TiCo2Sn in P4/mmm by DFT-PBEsol -> D(E) averaged from about 0.2 eV below to about 0.2 eV above E_F 0.770 states/eV per atom, avg. Fermi velocity v_F 1.956 10⁵ m/s, spin polarization ratio near the Fermi energy -29.24 %, maximum local spin moment 0.741 Bohr magnetons [experiment: TiCo2Sn (Fm-3m): ordered moment 1.03 μB (for Co, Moment per Co)]
Ca4Ag4Bi3Sb in I4mm by DFT-HSE06 -> ΔE_f -0.67 eV atom⁻¹
ordered PbMo0.5W0.5O4 in I-4 by DFT-r2SCAN -> hole eff. mass (directional harmonic avg.) 1.388 m_e
wadsleyite (Mg2SiO4) in Imma, +2.4% biaxial strain in the (001) plane by PET-OMAD-S (machine-learned potential) -> mean atomic volume 10.0 Å^3/atom [experiment: unstrained Mg2SiO4 (Imma): volume 9.63 Å³/atom (diffraction)]
YV2Ru3 in P4/mmm by DFT-r2SCAN -> calculated energy band gap 0.00 eV
C8H4N2 in P21/c, under an applied pressure of 3 GPa by GW (G0W0 from r2SCAN) -> calculated energy band gap 5.10 eV
B2PAs in I-42d, -0.8% axial strain in the [001] direction by PET-MAD-S 1.6 (machine-learned potential) -> strain energy 0.669 meV atom⁻¹, uniaxial stress (tension positive) -2.078 GPa
LiCuSe in P63/mmc by DFT (LDA) (remark: doubtful: it relaxed to a cell whose proportions differ from the given one's by over 8%) -> bulk modulus B_0 59 GPa
AuCu5 in Pmmn, +1.5% axial strain in the [001] direction by DFT-r2SCAN -> mean atomic volume 12.6 Å^3/atom
Mn2CoS2O4 in Cm, -0.8% axial strain in the [010] direction by r2SCAN+rVV10 -> calculated energy band gap 0.00 eV
Ta2Co6B in Fm-3m, spin polarisation off by DFT (LDA) -> D(E) averaged from about 0.2 eV below to about 0.2 eV above E_F 0.759 states/eV per atom
MnAu2Sn in Fm-3m, +0.75% axial strain in the [111] direction by DFT-PBEsol -> atomic orbital magnetic moment (most magnetic element) -0.007 Bohr magnetons, strain energy 0.204 meV atom⁻¹, uniaxial stress (tension positive) 0.551 GPa
Zr6O2N in P-31m by DFT-r2SCAN -> D(E) averaged from about 0.2 eV below to about 0.2 eV above E_F 0.383 states/eV per atom, Hill shear modulus 102.0 GPa, Hill Young's modulus E_H 255.4 GPa, elastic modulus C11 324.1 GPa, elastic modulus C12 82.66 GPa, elastic modulus C13 102.7 GPa
Ag3ScGa2Se6 in I-4 by DFT-HSE06 -> mean atomic volume 26.1 Å^3/atom
Mn4Co2SiGe in P-4m2 by PET-OMat-S (machine-learned potential) -> frequency of the lowest Γ-point optical mode (negative values denote imaginary frequencies) 148.8 1/cm
AuAgGe4P4 in P2/c by optPBE-vdW (remark: doubtful: it includes the strain energy of another functional's geometry) -> ΔE_f 0.19 eV atom⁻¹